Au<sub>2</sub>Pd<sub>2</sub>Fe (space group #139)
functional: r2SCAN
Fe spin moment magnitude (with SOC): 3.41 μB
Pd spin moment magnitude (with SOC): 0.27 μB

La<sub>2</sub>Ba<sub>2</sub>Se<sub>5</sub> (space group #64)
functional: r2SCAN+rVV10
Ba 5p electron count per atom (filled states): 6.0
occupied Ba 5p band centre relative to the VBM: -12.49 eV
La 5d electron count per atom (filled states): 1.8
La 4f electron count per atom (filled states): 0.2
occupied La 4f band centre relative to the VBM: -1.23 eV
Se 4p electron count per atom (filled states): 5.0

Ca2Cu15Ga2 (space group R-3m)
functional: r2SCAN
E<sub>f</sub>: -0.10 eV per atom

BaCeTcN4 (space group P21/m)
functional: r2SCAN
Tc 4d electron count per atom (filled states): 4.5
occupied Tc 4d band centre relative to the VBM: -5.89 eV
N 2p electron count per atom (filled states): 4.0
occupied N 2p band centre relative to the VBM: -3.85 eV

ZnMn<sub>7</sub>N<sub>2</sub> (space group #123)
functional: r2SCAN
imaginary dielectric function ε<sub>2</sub> (interband only) at 0.5 eV: 36
imaginary dielectric function ε<sub>2</sub> (interband only) at 0.75 eV: 26
imaginary dielectric function ε<sub>2</sub> (interband only) at 1 eV: 21
imaginary dielectric function ε<sub>2</sub> (interband only) at 1.25 eV: 20
imaginary dielectric function ε<sub>2</sub> (interband only) at 1.5 eV: 20
imaginary dielectric function ε<sub>2</sub> (interband only) at 2 eV: 19

Rh<sub>2</sub>CoSe<sub>6</sub> (space group #12)
functional: r2SCAN
remark: metallic, and in good metals electrons carry most of the heat
Pugh's ductility index (B/G): 1.74
longitudinal elastic wave velocity (v<sub>l</sub>): 4.81 km s⁻¹
speed of sound (transverse waves): 2.74 km s⁻¹
average speed of sound: 3.05 km s⁻¹
Θ<sub>D</sub>: 343 K
κ<sub>min</sub>: 0.82 W m⁻¹ K⁻¹

CH<sub>4</sub>Co<sub>2</sub>O<sub>7</sub>P<sub>2</sub> (space group #15)
functional: r2SCAN+rVV10
atomic volume: 10.2 A^3/atom
experiment: volume = 10.36 Å³/atom (293 K, diffraction)

ScBaHS<sub>2</sub> (space group #123)
functional: r2SCAN
size of the Sc NMR quadrupolar coupling C<sub>Q</sub>: 7.87 MHz
highest zero-field quadrupole resonance frequency of the Sc nuclei: 1.69 MHz
principal EFG component V<sub>zz</sub> at the H site: 0.72 ×10²¹ V/m²
EFG asymmetry parameter η at the H site: 0.00
size of the H NMR quadrupolar coupling C<sub>Q</sub>: 0.050 MHz
highest zero-field quadrupole resonance frequency of the H nuclei: 0.037 MHz

PuCu<sub>2</sub>Li<sub>2</sub>S<sub>4</sub> (space group #12)
functional: r2SCAN
μ_Cu: -0.08 μB
μ_Pu: 4.16 μB

Ba<sub>5</sub>Sb<sub>4</sub> (space group #64)
functional: r2SCAN+rVV10
bulk modulus: 31 GPa

La12Ni6O25 (space group C222)
functional: r2SCAN+U
bulk modulus: 147 GPa

Rh<sub>4</sub>ZrCa<sub>2</sub>As<sub>3</sub> (space group #115)
functional: r2SCAN
imaginary dielectric function ε<sub>2</sub> (interband only) at 3 eV: 14
imaginary dielectric function ε<sub>2</sub> (interband only) at 5 eV: 7.7

ScCu<sub>3</sub>Se<sub>3</sub> (space group #148)
functional: r2SCAN
E<sub>f</sub>: -0.78 eV per atom

Li<sub>3</sub>Mg<sub>5</sub>GeBi<sub>3</sub> (space group #160)
functional: r2SCAN+rVV10 shifted to the HSE06 gap
n(0): 3.33
clamped-ion dielectric permittivity ε(∞): 11.1
real refractive index (589 nm): 4.17
optical birefringence (λ → ∞): 0.028
refractive-index anisotropy at 589 nm: 0.086
direct absorption onset at α = 1 μm⁻¹: 1.22 eV

PdTi<sub>4</sub>Si (space group #124)
functional: r2SCAN
spectral width of the hyperbolic regime: 0.00 eV
avg. Im ε<sub>inter</sub> for λ from 800 to 2500 nm: 45

Li4Ge3SiO10 (space group P1)
functional: r2SCAN
electron mass 2° off the a-axis: 0.53 m₀
electron effective mass m<sub>e</sub>* at 19° to [1−1−1]: 0.58 m₀
effective mass of electrons (24° from the normal to the a–c plane): 0.64 m₀

Rh<sub>4</sub>NiMn<sub>3</sub> (space group #47)
functional: r2SCAN
minimum Mn–Rh interatomic distance: 2.58 Å
minimum Ni–Rh interatomic distance: 2.61 Å

KH<sub>2</sub>PO<sub>4</sub> (space group #2)
functional: r2SCAN
elastic modulus c<sub>45</sub>: -0.8 GPa
elastic modulus c<sub>46</sub>: -1.2 GPa
elastic modulus c<sub>56</sub>: -0.1 GPa

Cs3KNp2Se6 (space group C2/m)
functional: r2SCAN+rVV10
atomic volume: 34.5 A^3/atom

Ga<sub>3</sub>PtSc<sub>3</sub> (space group #12)
functional: r2SCAN
free-carrier plasma frequency: 2.92 eV
r.m.s. Fermi speed: 3.56 ×10⁵ m/s
figure of merit ρ<sub>0λ</sub>: 22.2 ×10⁻¹⁶ Ω m²
lowest free-carrier plasma energy: 1.96 eV
maximum plasma frequency: 4.01 eV
ρλ product along the best axis: 12.8 ×10⁻¹⁶ Ω m²

Zr5InSb3 (space group P63/mcm)
functional: r2SCAN
E<sub>f</sub>: -0.75 eV per atom

P<sub>4</sub>O<sub>6</sub>Se (space group #14)
functional: r2SCAN+rVV10
minimum P–O interatomic distance: 1.60 Å
minimum P–Se interatomic distance: 2.05 Å

V<sub>4</sub>Cu<sub>3</sub>Te<sub>8</sub> (space group #160)
functional: r2SCAN
DOS at the Fermi level (SOC included): 0.57 per eV per atom

Ba<sub>4</sub>SbPO (space group #107)
functional: r2SCAN+rVV10
elastic modulus c<sub>11</sub>: 66.7 GPa
elastic modulus c<sub>12</sub>: 30.2 GPa
elastic modulus c<sub>13</sub>: 24.2 GPa
elastic modulus c<sub>33</sub>: 68.5 GPa
elastic modulus c<sub>44</sub>: 17.2 GPa
elastic modulus c<sub>66</sub>: 24.2 GPa

Al<sub>2</sub>Ir<sub>6</sub>B (space group #225)
functional: r2SCAN
free-carrier plasma frequency: 4.56 eV
r.m.s. Fermi speed: 5.09 ×10⁵ m/s
figure of merit ρ<sub>0λ</sub>: 12.6 ×10⁻¹⁶ Ω m²

Ni6Cu5Ge (space group Immm)
functional: r2SCAN
Ge 4p electron count per atom (filled states): 3.2
germanium 4p band centre (filled states only, Fermi level at zero): -4.82 eV

Rh<sub>4</sub>Ni<sub>3</sub> (space group #71)
functional: r2SCAN
resistivity–mean free path product along the worst axis: 9.92 ×10⁻¹⁶ Ω m²
spin polarization of the current: -17 %

Li2SrUF8 (space group I-4)
functional: r2SCAN+U
U 6d electron count per atom (filled states): 1.1
occupied U 6d band centre relative to the VBM: -5.57 eV
U 5f electron count per atom (filled states): 2.5
occupied U 5f band centre relative to the VBM: -1.09 eV
F 2p electron count per atom (filled states): 5.6
occupied F 2p band centre relative to the VBM: -4.49 eV

Ba2Ru4Ge3As (space group Amm2)
functional: r2SCAN
mean atoms-in-molecules (AIM) charge on Ba: 1.30 e
mean atoms-in-molecules (AIM) charge on Ru: -0.41 e
mean atoms-in-molecules (AIM) charge on Ge: -0.17 e
mean atoms-in-molecules (AIM) charge on As: -0.46 e

Mo<sub>2</sub>CoSb<sub>2</sub>O<sub>10</sub> (space group #15)
functional: r2SCAN+U
electron band mass: 3.40 m₀

RbKSrH4 (space group I4mm)
functional: HSE06
computed minimum direct energy gap: 4.15 eV
computed band gap with SOC: 4.06 eV

Co<sub>15</sub>Mn<sub>2</sub>Sc<sub>2</sub> (space group #166)
functional: r2SCAN
μ_Sc: -0.37 μB
μ_Mn: 3.47 μB